- zirconium mononitride (ZrN) (space group P$\bar{6}$m2): DFT-PBE density 7.003 g/cm³, mean distance to the nearest neighbour 2.328 Å, lattice constant a 3.140 Å, lattice constant c 2.922 Å, shortest distance from Zr to another atom 2.328 Å; vs lab value: ZrN (cubic, Fm-3m): density 7.35 g/cm³ (theoretical density)
- NbFePb$_2$O$_6$ (space group P4/mmm), (100)-plane biaxial strain: +1.5%: DFT-PBEsol density 8.675 g/cm³, mean distance to the nearest neighbour 2.106 Å, shortest distance from O to its first shell of neighbours 1.959 Å, strain normal to the (100) plane -0.909 %; vs lab value: unstrained PbNb0.5Fe0.5O3 (alloy, rhombohedral perovskite, R3m): density 8.47 g/cm³ (ceramic, 298 K, X-ray density, X-ray diffraction)
- CsCl-type MgPd (space group Pm$\bar{3}$m): DFT-PBE density 6.723 g/cm³, mean distance to the nearest neighbour 2.758 Å, lattice constant a 3.184 Å, mean distance from the Mg site to its 8 nearest neighbours 2.758 Å; vs lab value: a = 3.16 Å (diffraction)
- HgCd$_2$Te$_3$ (space group C222): DFT-PBE density 6.137 g/cm³, mean distance to the nearest neighbour 2.869 Å, lattice constant a 6.632 Å, lattice constant b 19.89 Å, lattice constant c 6.631 Å
- TlMgGe (space group P6$_3$mc): DFT-PBEsol density 6.801 g/cm³, mean distance to the nearest neighbour 2.810 Å, lattice constant a 4.470 Å, lattice constant c 8.505 Å, mean distance from the Mg site to its 9 nearest neighbours 3.154 Å
- B2 AuTi: DFT-PBEsol (remark: doubtful) density 12.15 g/cm³
- InLiH2F2 (space group R3m): PBE+D3(BJ) density 4.050 g/cm³, mean distance to the nearest neighbour 1.905 Å, lattice constant a 3.905 Å, lattice constant c 15.07 Å, mean distance from the In site to its 8 nearest neighbours 2.219 Å
- ZnIr$_4$Zr (space group F$\bar{4}$3m): DFT (LDA) density 16.29 g/cm³, mean distance to the nearest neighbour 2.694 Å, lattice constant a 7.226 Å, mean distance from the Zn site to its 16 nearest neighbours 3.028 Å
- LiVNCl (space group P-6m2): DFT-PBEsol density 3.806 g/cm³, mean distance to the nearest neighbour 2.181 Å, lattice constant a 2.906 Å, lattice constant c 12.81 Å, mean distance from the V site to its 6 nearest neighbours 2.221 Å
- βII-lithium orthovanadate: DFT-PBEsol density 2.695 g/cm³, mean distance to the nearest neighbour 1.801 Å, lattice constant a 6.282 Å, lattice constant b 5.414 Å, lattice constant c 4.918 Å, mean distance from the V site to its 4 nearest neighbours 1.713 Å; vs lab value: a = 6.336, b = 5.456, c = 4.96 Å (powder X-ray diffraction, on the paper's own axes)
- Hf$_2$PbBaO$_6$ (space group Pmm2): DFT-PBEsol density 9.255 g/cm³, mean distance to the nearest neighbour 2.183 Å, lattice constant a 4.148 Å, lattice constant b 8.286 Å, lattice constant c 4.163 Å, mean distance from the Hf site to its 6 nearest neighbours 2.080 Å
- palladium diarsenide (PdAs$_2$) (space group C2/c): DFT (LDA) density 7.504 g/cm³, mean distance to the nearest neighbour 2.410 Å, lattice constant a 6.936 Å, lattice constant b 6.170 Å, lattice constant c 6.167 Å, β of the conventional cell 120.7 °; vs lab value: PdAs2 (Pa-3): density 7.9 g/cm³
- tungstic oxide (WO$_3$) (space group Pm$\bar{3}$m), (001)-plane biaxial strain: -1.5%: DFT-PBEsol density 7.242 g/cm³, mean distance to the nearest neighbour 1.877 Å, shortest distance from O to its first shell of neighbours 1.869 Å, longest distance from O to its first shell of neighbours 1.902 Å, strain normal to the (001) plane 0.216 %; vs lab value: unstrained WO3 (monoclinic, P21/c): density 7.2 g/cm³
- Sn$_4$Ir$_3$Co (space group R3): DFT-PBEsol density 13.76 g/cm³, mean distance to the nearest neighbour 2.676 Å, lattice constant a 7.246 Å, lattice constant c 8.840 Å, mean distance from the Ir site to its 13 nearest neighbours 2.935 Å
- TiTlCsCl$_6$ (space group P3m1): DFT-PBEsol density 3.971 g/cm³, mean distance to the nearest neighbour 2.551 Å, lattice constant a 6.957 Å, lattice constant c 5.964 Å, mean distance from the Cl site to its first shell of neighbours 2.338 Å
- Ca$_5$Si$_3$ (space group I4/mcm): DFT-PBEsol density 2.265 g/cm³, mean distance to the nearest neighbour 2.899 Å, lattice constant a 7.562 Å, lattice constant c 14.59 Å, mean distance from the Ca site to its first shell of neighbours 3.285 Å; vs lab value: density 2.22 g/cm³ (Cr5B3 type, single crystal, X-ray density), a = 7.649, c = 14.835 Å (diffraction)
- InBP$_2$ (space group P$\bar{3}$m1): DFT-r2SCAN density 4.514 g/cm³, mean distance to the nearest neighbour 2.363 Å, lattice constant a 3.173 Å, lattice constant c 15.83 Å, mean distance from the In site to its 6 nearest neighbours 3.073 Å
- cubic ZnCs₄Cl₆ (space group Im3̄m, No. 229), uniaxially strained by +1.5% along [001]: DFT-PBEsol density 3.032 g/cm³, mean distance to the nearest neighbour 2.821 Å, shortest distance from Cs to its first shell of neighbours 3.377 Å, longest distance from Cs to its first shell of neighbours 3.410 Å, mean transverse strain -0.417 %
- Li2CdGeSe4 (space group I-42m): DFT-PBE density 4.240 g/cm³, mean distance to the nearest neighbour 2.472 Å, lattice constant a 5.869 Å, lattice constant c 11.71 Å, mean distance from the Li site to its 4 nearest neighbours 2.536 Å; vs lab value: Li2CdGeSe4 (orthorhombic): density 4.357 g/cm³ (calculated from X-ray cell)
- WTiS2Se2 (space group Cm): PBE+D3(BJ) density 6.646 g/cm³, mean distance to the nearest neighbour 2.443 Å, lattice constant a 12.21 Å, lattice constant b 3.274 Å, lattice constant c 5.762 Å, β of the conventional cell 100.1 °
- Ni$_4$GeSi$_3$ (space group Pm): DFT-PBE density 6.451 g/cm³, mean distance to the nearest neighbour 2.305 Å, lattice constant a 5.266 Å, lattice constant b 3.366 Å, lattice constant c 5.688 Å, β of the conventional cell 90.11 °
- SnSTe (space group F$\bar{4}$3m): DFT-PBE density 5.184 g/cm³, mean distance to the nearest neighbour 2.746 Å, lattice constant a 11.26 Å, mean distance from the Sn site to its 3 nearest neighbours 2.617 Å
- InMo$_4$S$_8$ (space group F$\bar{4}$3m): DFT-PBEsol density 5.316 g/cm³, mean distance to the nearest neighbour 2.370 Å, lattice constant a 9.808 Å
- In$_2$ScYO$_6$ (space group P$\bar{3}$m1): DFT-PBE density 5.518 g/cm³, mean distance to the nearest neighbour 2.145 Å, lattice constant a 3.584 Å, lattice constant c 12.43 Å, mean distance from the In site to its 5 nearest neighbours 2.103 Å